Experiment gives RbBr (Fm-3m) a highest zone-centre phonon of 88 cm⁻¹ (film, far-infrared transmission). CsCl-type RbBr (+2.25% uniaxial strain along [110]) was studied in DFT (PBE) (remark: without LO-TO splitting), where its top zone-centre optical mode equals 68 cm-1. Within DFT (PBEsol), GaBiO3 [R3c] (-2.25% biaxial strain in the (0001) plane, other dimensions held) is found to have an electron effective mass of 0.56 mₑ. Within PET-OMAD-S+D3(BJ) (machine-learned potential), InBi3S3Se3 [R3m] is found to have a mean atomic volume of 24 Å^3/atom. Within r2SCAN meta-GGA, ordered CdS0.75Se0.25 [Pmm2] is found to have a mean atomic volume of 26 Å^3/atom. Within DFT (PBEsol), K2ZrMoO6 [P4/mmm] (at 6 GPa) is found to have a mean atomic volume of 13 Å^3/atom. When Ta2O5 (phase not stated) at ambient pressure is measured, the band gap is 4.0 eV. Within HSE06@PBE, Ta2O5 [Pmm2] (at 10 GPa) is found to have a computed bandgap of 4.0 eV. Within PW91, NbZr2HfO8 [Amm2] (on the lattice of HfZr2GeO8) (remark: doubtful) is found to have an average DOS within approximately ±0.4 eV of the Fermi level of 0.298 states/eV per atom. Ti2PbBaO6 [Amm2] was studied in DFT (PBE) (remark: doubtful), where its harmonic mean of the directional hole effective masses equals 1.465 mₑ. Within DFT (PBEsol), CoPt2RuSi4 [Pm] (at 6 GPa) is found to have a mean atomic volume of 13 Å^3/atom. Within PBE+U, EuSiAs [Pnma] is found to have a net magnetization of 2.3 μB per atom. As measured, TiO2 (anatase, I41/amd) has an electron mass of 1 m_e (smallest effective mass, slightly oxygen-deficient). Within AM05, TiO2 [P6222] is found to have an electron effective mass of 1.14 mₑ. Experimentally, LiI (Fm-3m) has a volume of 27.00 Å³/atom (diffraction). Within r2SCAN meta-GGA, rock salt LiI is found to have a mean atomic volume of 27 Å^3/atom. Within PET-MAD-S 1.6 (machine-learned potential), a two-dimensional (2D) nanosheet of HfSSe (-1% biaxial strain in its plane) is found to have an E_strained − E_unstrained of 2.239 meV atom⁻¹ and a mean normal membrane stress (tension positive) of -0.921 N/m. Si2GeSn [P3m1] was studied in DFT-LDA, where its mean atomic volume equals 24 Å^3/atom. YSbTe4 [P-6m2] (at 1.5 GPa) was studied in DFT (PBE), where its mean atomic volume equals 32 Å^3/atom. Within PBEsol+SOC, HgTiNSb [P3m1] is found to have a computed bandgap of 0.0 eV.